Calculated properties

crystal; symmetry; functional; result; measured
alpha-quartz germanium(IV) oxide; No. 152; PBE; "unit-cell parameter a 5.091 Å; cell length c 5.766 Å"; a = 4.989, c = 5.653 Å (single crystal, 295 K, single-crystal X-ray diffraction)
hcp Y; P63/mmc; B3LYP; "unit-cell parameter a 3.671 Å; cell length c 5.857 Å"; a = 3.648, c = 5.732 Å (α-Y, Mg type)
rock-salt silver monobromide; No. 225; vdW-DF-cx; unit-cell parameter a 5.708 Å; a = 5.774 Å (fcc)
monoclinic copper germanium sulphide; -; revTPSS; "unit-cell parameter a 6.427 Å; b-axis lattice constant 11.233 Å; cell length c 6.458 Å; interaxial angle β 108.99 deg"; a = 5.3 Å (on the paper's own axes)
filled skutterudite CeRu4P12; -; r²SCAN+D3; unit-cell parameter a 8.026 Å; a = 8.042 Å (polycrystal, X-ray diffraction)
dimorphite (As4S3); Pnma; MS2; "unit-cell parameter a 9.410 Å; b-axis lattice constant 8.314 Å; cell length c 10.645 Å"; a = 11.21, b = 9.9, c = 6.58 Å (diffraction, on the paper's own axes)
CsInTe2; No. 15; PBE; "unit-cell parameter a 12.699 Å; b-axis lattice constant 12.699 Å; cell length c 18.455 Å; interaxial angle β 99.85 deg"; -
hexacarbonylchromium(0) (CrC6O6); No. 62; PBE; "unit-cell parameter a 12.712 Å; b-axis lattice constant 11.827 Å; cell length c 6.806 Å"; a = 11.474, b = 10.894, c = 6.189 Å (11 K, diffraction, on the paper's own axes)
inverse spinel ferrous orthotitanate; No. 74; r²SCANh; "unit-cell parameter a 5.833 Å; b-axis lattice constant 5.939 Å; cell length c 8.837 Å"; -
double perovskite Cs2NaFeCl6; Fm-3m; revPBE; unit-cell parameter a 10.798 Å; a = 10.34 Å (300 K, diffraction)
B2 zirconium cobalt; No. 221; optB86b-vdW; unit-cell parameter a 3.165 Å; a = 3.197 Å (B2)
Pd2Si; P-62m; HSE06; "unit-cell parameter a 6.446 Å; cell length c 3.500 Å"; a = 6.49, c = 3.43 Å (C22)